Se impurity in Al31Ga17N48 | HSE (32% exact exchange) with Kumagai-Oba charge correction | (+/−) level depth: 0.0280 eV | correlation energy U of the defect center: 0.0863 eV | optical ionization energy E_opt: 0.928 eV
Mg3Zn4Ge4TeO18 [P3] | PBEsol | cell volume per atom: 10.1 Å³ per atom
ThTeCl2 [P21/m] | r2SCAN+D4 | crystal density: 6.37 g/cm^3 | signed distance to the hull of all other phases (positive above): 27 meV per atom
AcAl2 [P4/nmm] | r²SCAN | crystal density: 5.84 g/cm^3 | signed distance to the hull of all other phases (positive above): 90 meV per atom | cohesive energy Ec: 3.95 eV per atom | DOS at EF: 0.31 per eV per atom
SrSnWO5 [Pnma] | r²SCAN | formation energy from the elements: -2.36 eV per atom
HgCd2Br6 [R-3m], (0001) surface | r2SCAN+rVV10 | surface energy γ: 0.10 J/m2
KSiHS [Pnma] | r2SCAN+rVV10 | crystal density: 2.05 g/cm^3 | signed distance to the hull of all other phases (positive above): 30 meV per atom | cohesive energy Ec: 3.55 eV per atom
GdCu2 [P6/mmm] | r²SCAN | formation energy from the elements: -0.19 eV per atom
Pd/Ru(0001) with an interlayer of Ir | RPBE with the computational hydrogen electrode | overpotential for oxygen electroreduction: 0.573 V
MgPt [Fm-3m] | r2SCAN+rVV10 | formation energy from the elements: -0.23 eV per atom; vs experiment: MgPt (P213): formation enthalpy -157 kJ/mol (give or take 0.022, at 298 K, by solution calorimetry)
Nb2O4BrCl [Pmn21] | r2SCAN+rVV10 | formation energy from the elements: -2.43 eV per atom
ZnO doped with sodium (10^19.8 cm⁻³) and silicon (10^17.8 cm⁻³) at a growth temperature of 950 °C and an anion share of 1 | Our DFT code (r2SCAN) | Fermi level at 300 K: 0.0869 eV | acceptor level measured from the valence-band edge: 0.234 eV | log10 of the number of compensating elementary charges per cm³: 18.09 | log10 dopant solubility [cm^-3]: 17.03 | supersaturation expressed as a chemical potential difference: 0.562 eV
solid solution of 10 mol% CdTe in ZnTe, P-doped at a level of 10^16.67 cm⁻³, after growth at 800 °C with anion share 0.38 | Our DFT code (r2SCAN) | log10 p (cm^-3): 17.75 | log10 dopant solubility [cm^-3]: 19.97 | supersaturation expressed as a chemical potential difference: -1.15 eV
B2SeS [P3m1] | r²SCAN | magnetic moment: 0.00 μB/atom
negatively charged NV center in cubic SiC strained by (−1%, −1%, −1%) | ΔSCF r2SCAN | photon energy of the ZPL: 1.071 eV
BaSrCaF6 [P3m1] | r²SCAN | crystal density: 4.25 g/cm^3 | signed distance to the hull of all other phases (positive above): 39 meV per atom | cohesive energy Ec: 5.43 eV per atom
PbSb2O6-type CaSb2O6 [P-31m] | r²SCAN | formation energy from the elements: -2.07 eV per atom
Ba3Pd2Au2 [Immm] | r²SCAN | magnetic moment: 0.00 μB/atom
ScZr2Po4Te2 [P2/m] | r2SCAN+rVV10 | computed energy gap: 0.00 eV
threefold O beside Nb and Mg in HfO2 at Δμ(O) = −4.5 eV | VASP (PBEsol, Makov-Payne) (remark: Fermi level 2 eV below the conduction edge) | energy cost of forming the defect: 3.04 eV
EuFe2P2 [I4/mmm] | r²SCAN | crystal density: 6.53 g/cm^3 | signed distance to the hull of all other phases (positive above): -72 meV per atom | cohesive energy Ec: 4.48 eV per atom | DOS at EF: 0.25 per eV per atom
LaGeI [R-3m] | r2SCAN+rVV10 | crystal density: 5.76 g/cm^3 | signed distance to the hull of all other phases (positive above): 11 meV per atom | cohesive energy Ec: 4.53 eV per atom | DOS at EF: 0.38 per eV per atom
cubic antiperovskite Ca3SiO, (100) facet | PBE | electron work function: 1.89 eV
LaRhAs [P4/nmm] | r2SCAN+rVV10 | largest site-resolved magnetic moment: 0.54 μ_B | magnetisation μ0M: 0.17 T | absolute value of the spin polarization at EF: 11 % | ferromagnetic stabilization energy relative to the lowest competing magnetic order: 14 meV per magnetic atom